With DFT-PBEsol, we obtain for WPdTe3Se (P3m1) a lowest optical phonon at the zone centre (negative if imaginary) of 26.77 cm⁻¹. With DFT-PBEsol, we obtain for CdPb5S2Se4 (P1) a formation energy of -0.52 eV/atom. With BEEF-vdW, we obtain for Ag8In (I4/mmm) a volume of 19.1 Å³/atom. Calculations on MnSb4Se7 (C2/m) (spins up-up-down) with DFT-r2SCAN yield a largest spin moment on one atom of 4.386 μB. Calculations on Ga3Al5N7As (P3m1) with DFT-r2SCAN yield a reflectance at 589 nm of 8.188 %, a refractive index at 589 nm of 1.611, an extinction coefficient at 589 nm of 0.449, a refractive index at 193 nm of 2.368 and an extinction coefficient at 193 nm of 0.681. With DFT (LDA), we obtain for Nb5Mo (Cmmm) a theoretical band gap of 0.00 eV. Calculations on IrPd2Ge4 (P-1) (-2% strain applied along the [001] axis) with DFT (LDA) yield a theoretical band gap of 0.00 eV. With PBEsol+DMFT, we obtain for Co2IrNi3Ga2 (P-4m2) a largest lasting moment of a d shell in the paramagnet of 1.142 μB, a largest instantaneous moment of a d shell of 1.694 μB and a mass enhancement of the quasiparticles of 2.460. Calculations on Al3ScO6 (R-3) with HSE06+BSE yield a binding energy of the lowest direct exciton of 1.039 eV, an energy of the lowest bright exciton of 5.237 eV and a refractive index at 589 nm with excitons of 1.941. With DFT (LDA), we obtain for In2HfC (P63/mmc) a density of states within about 0.2 eV of the Fermi level of 0.777 states/eV per atom. With DFT-r2SCAN, we obtain for ScCoGa5 (P4/mmm) a volume of 15.7 Å³/atom. With DFT-r2SCAN, we obtain for Mg7MnO8 (P4/mmm) (-1% uniaxial strain along [110]) an onset of strong absorption (10 per μm) of 5.749 eV, a reflectance at 589 nm of 7.853 %, a refractive index at 589 nm of 1.779, an extinction coefficient at 589 nm of 0.000, a refractive index at 193 nm of 2.070 and an extinction coefficient at 193 nm of 0.288. Calculations on a 2D sheet of PbI2 (strained -1% along both in-plane axes) with DFT-r2SCAN yield a hole mass (harmonic mean over directions) of 1.202 m_e, an energy relative to the unstrained cell of 0.829 meV/atom and a mean in-plane stress, positive in tension of -0.207 N/m. Calculations on C3H12GaN (R3m) (8 GPa) with PBEsol+D3(BJ) yield a volume of 6.6 Å³/atom. When C3H12GaN (R3m) at ambient pressure is measured, the volume is 9.78 Å³/atom (150 K, diffraction). Calculations on SO2 (P21) (1 GPa) with DFT (LDA) yield a theoretical smallest direct gap of 3.063 eV. With DFT (LDA), we obtain for TaPtS2Te2 (P2/m) (remark: doubtful: it relaxed to a cell whose proportions differ from the given one's by over 8%) a density of states within about 0.2 eV of the Fermi level of 0.463 states/eV per atom.